Simulation summary

We ran HSEsol on GaAl4Sb5 (Imm2) and found that its volume is 28.7 Å³/atom. Experimentally, LiBi4Nb3O14 (C2/c) has a volume of 13.56 Å³/atom (293 K, diffraction). We ran r2SCAN+rVV10 on LiBi4Nb3O14 (C2/c) and found that its volume is 13.5 Å³/atom. When Nb2RuB2 (P4/mnc) is calculated with r2SCAN, the volume is 11.8 Å³/atom. Experimentally, Ca2MgWO6 (P21/c) has a volume of 11.60 Å³/atom (293 K, diffraction). When double perovskite calcium magnesium tungstate is calculated with r2SCAN+rVV10, the volume is 11.4 Å³/atom.